DFT results

DFT-HSE06 gives Cs2NaBiCl6 (No. 225) a calculated widest gap near the Fermi level of 4.679 eV and a calculated gap between filled and empty levels of 4.679 eV. In experiments on it, the optical gap is 3.1 eV (powder, diffuse reflectance).
DD-RSH-CAM predicts that Sb replacing Mg (Sb_Mg) in Mg2PN3 (No. 36) (Sb doping level: 6.25%) has a calculated widest gap near the Fermi level of 2.403 eV, a calculated gap between filled and empty levels of 2.403 eV, a net spin moment of the cell of 1 μB and a largest spin moment on one atom of 0.172 μB. When undoped Mg2PN3 (Cmc21) is measured, the band gap is 5.0 eV (powder, diffuse reflectance).
HSE12 predicts that Cd replacing Li (Cd_Li) in Li2LaAlO4 (No. 121) (1-in-8 replacement) has a calculated widest gap near the Fermi level of 3.974 eV, a calculated gap between filled and empty levels of 0.865 eV, a net spin moment of the cell of 1 μB and a largest spin moment on one atom of 0.162 μB.
SCAN0 predicts that a neutral Ga-site vacancy (V_Ga) in Mg2AuGaSe4 (No. 121) (32 atoms per supercell) (remark: doubtful: the moment doesn't fit the electron count, so bands are partly filled on this k-mesh) has a calculated widest gap near the Fermi level of 1.447 eV, a calculated gap between filled and empty levels of 0.000 eV, a net spin moment of the cell of 2 μB and a largest spin moment on one atom of 0.250 μB.